First-principles data

When Hf2ON2 (space group P1) is calculated with r²SCAN, the m_e* at 7° from [011] is 0.59 m_0, the m_e* at 10° from [110] is 0.75 m_0 and the m_e* at 10° from [101] is 0.87 m_0. We ran r²SCAN on rhombohedral In₂Ta₂NbSe₆ (space group R32) and found that its In 5s partial density of states at the Fermi level per eV per In atom is 0.022, its In 5p partial density of states at the Fermi level per eV per In atom is 0.080, its Ta 5d partial density of states at the Fermi level per eV per Ta atom is 0.79, its Nb 4d partial density of states at the Fermi level per eV per Nb atom is 0.94 and its Se 4p partial density of states at the Fermi level per eV per Se atom is 0.072. We ran r²SCAN on tetragonal LiEuPS₄ (space group I4₁/acd) and found that its distance to the convex hull is 0.0 meV per atom, its cohesive energy E_c is 4.00 eV/atom and its ρ is 3.23 g/cm3. We ran r²SCAN on monoclinic ScMg₂Au₆ (space group C2/c) and found that its calculated band-gap energy is 0.00 eV. We ran r²SCAN on monoclinic K₂PbSeS (space group P2₁/m) and found that its r2SCAN band gap without spin-orbit coupling is 1.48 eV. When MgRh5Ga4 (space group P4/mmm) is calculated with r²SCAN, the plasma energy ħω_p is 4.40 eV, the rms electron group velocity at E_F is 7.41 ×10⁵ m/s, the interconnect figure of merit ρλ is 22.6 ×10⁻¹⁶ Ω m², the lowest Drude plasma frequency is 3.63 eV, the ω_p,max is 4.74 eV and the best-axis ρλ is 19.9 ×10⁻¹⁶ Ω m². We ran HSE on C24H24N6O8S2Zn (space group P-1) and found that its calculated band-gap energy is 2.73 eV. We ran r²SCAN on orthorhombic La₃Al₂Si₂ (space group Immm) and found that its Al–Si nearest-neighbor distance is 2.50 angstrom, its La–Si nearest-neighbor distance is 3.21 angstrom and its La–Al nearest-neighbor distance is 3.25 angstrom. We ran r²SCAN on NiRuRhIr (space group R3m) and found that its number of electrons in occupied 3d states per Ni atom is 8.7, its centroid of the occupied Ni 3d PDOS (E_F = 0) is -1.95 eV, its number of electrons in occupied 4d states per Ru atom is 7.1, its centroid of the occupied Ru 4d PDOS (E_F = 0) is -3.45 eV, its number of electrons in occupied 4d states per Rh atom is 8.2 and its centroid of the occupied Rh 4d PDOS (E_F = 0) is -3.20 eV. We ran r²SCAN on monoclinic Nb₂FeGe₂ (space group C2/m) and found that its DOS(E_F) is 0.42 per eV per atom. We ran r²SCAN+rVV10 on triclinic C₅H₁₂CuN₂O₄ (space group P1̄) and found that its bulk/shear modulus ratio is 2.27, its speed of sound (longitudinal) is 3.72 km s⁻¹, its transverse elastic wave velocity v_t is 1.96 km s⁻¹, its average speed of sound is 2.19 km s⁻¹, its Debye temperature (Θ_D) is 323 K and its minimum lattice thermal conductivity is 1.0 W/(m K). We ran r²SCAN on KZn(HPO4)(H2PO4)·H2O (space group P-1) and found that its V_zz(K) is -0.99 ×10²¹ V/m², its EFG asymmetry parameter η at the K site is 0.63, its absolute value of the nuclear quadrupole coupling constant of potassium is 1.44 MHz, its highest NQR transition frequency for K is 0.768 MHz, its V_zz(Zn) is 2.57 ×10²¹ V/m² and its EFG asymmetry parameter η at the Zn site is 0.86. When monoclinic K₄GaBr₇ (space group C2) is calculated with r²SCAN+rVV10, the Ga–Br nearest-neighbor distance is 2.32 angstrom and the K–Br nearest-neighbor distance is 3.14 angstrom. We ran r²SCAN on hexagonal HfZrPd₄In₂ (space group P6̄m2) and found that its DOS(E_F) is 0.58 per eV per atom. When hexagonal Mn₂Ni₃Si (space group P6₃/mmc) is calculated with r²SCAN, the average Mn Bader charge is 0.75 e, the average Ni Bader charge is -0.55 e and the average Si Bader charge is 0.17 e. We ran r²SCAN on rhombohedral AgZn₆Ga (space group R3̄) and found that its calculated band-gap energy is 0.00 eV. When monoclinic LaCuSe₂ (space group P2₁/c) is calculated with r²SCAN+rVV10, the normalized first moment of the occupied Se 4p projected density of states about the VBM is -3.38 eV. When orthorhombic Pb₃TeO₄I₂ (space group Amm2) is calculated with HSE, the calculated E_g^dir is 2.98 eV, the calculated E_g^SOC is 2.15 eV and the calculated minimum vertical band gap in the presence of SOC is 2.51 eV. When FePtInO6 (space group P42nm) is calculated with r²SCAN+U, the shear modulus of elasticity is 61.5 GPa, the elastic modulus (E) is 166 GPa, the transverse contraction ratio is 0.35, the ρ is 7.44 g/cm3, the hydrostatic bulk modulus is 178 GPa and the universal elastic anisotropy index is 3.9. We ran r²SCAN+U on monoclinic sodium nickel carbonophosphate (space group P2₁/m) and found that its bulk/shear modulus ratio is 2.90, its speed of sound (longitudinal) is 5.86 km s⁻¹, its transverse elastic wave velocity v_t is 2.85 km s⁻¹, its average speed of sound is 3.20 km s⁻¹, its Debye temperature (Θ_D) is 423 K and its minimum lattice thermal conductivity is 1.3 W/(m K). We ran HSE on monoclinic C₂₂H₁₄Cl₂O (space group Pc) and found that its calculated E_g^dir is 3.05 eV and its calculated E_g^SOC is 2.65 eV. We ran r²SCAN on rhombohedral La₂Rh₃Pt (space group R3̄m) and found that its number of electrons in occupied 5d states per Pt atom is 8.8 and its centroid of the occupied Pt 5d PDOS (E_F = 0) is -3.70 eV. When tetragonal ordered Mg₀.₇₅Zn₀.₂₅Pd (space group I4/mmm) is calculated with r²SCAN, the imaginary part of the dielectric constant due to interband transitions at 3 eV is 6.7 and the imaginary part of the dielectric constant due to interband transitions at 5 eV is 4.6. We ran r²SCAN+rVV10 on cubic Ba₄S (space group Pm3̄m) and found that its ΔH_f is -0.87 eV/atom. We ran r²SCAN+U on tetragonal TbCdCr₂O₈ (space group I4̄m2) and found that its ΔH_f is -2.20 eV/atom. We ran r²SCAN+rVV10 on monoclinic Tl₅I₆ (space group C2/m) and found that its DOS at E_F with SOC is 0.52 per eV per atom. When CrZrSbO6 (space group P42nm) is calculated with r²SCAN+U shifted to the HSE06 gap, the ordinary refractive index at 589 nm is 2.04 and the index of refraction for c-polarized light (589 nm) is 2.17. When orthorhombic ZrPtGe (space group Pnma) is calculated with r²SCAN, the V/N is 17.1 Å^3/atom. In experiments on it, the volume is 16.91 Å³/atom (295 K, diffraction). We ran r²SCAN on tetragonal LiSiBO₄ (space group I4̄) and found that its V_zz(B) is -0.087 ×10²¹ V/m², its EFG asymmetry parameter η at the B site is 0.00, its absolute value of the nuclear quadrupole coupling constant of boron is 0.085 MHz, its highest NQR transition frequency for B is 0.043 MHz, its V_zz(O) is 8.71 ×10²¹ V/m² and its EFG asymmetry parameter η at the O site is 0.50. When monoclinic TaPd₂Au₆ (space group C2/m) is calculated with r²SCAN, the DOS at E_F with SOC is 0.59 per eV per atom. We ran r²SCAN on rhombohedral YHf₂Co₉ (space group R3̄m) and found that its J_s is 0.83 T and its DOS spin polarization at E_F is -57 %. We ran r²SCAN on hexagonal CaMg₆In₄ (space group P6̄m2) and found that its real part of the relative permittivity at 633 nm is -11 and its ε_2 at 633 nm is 36.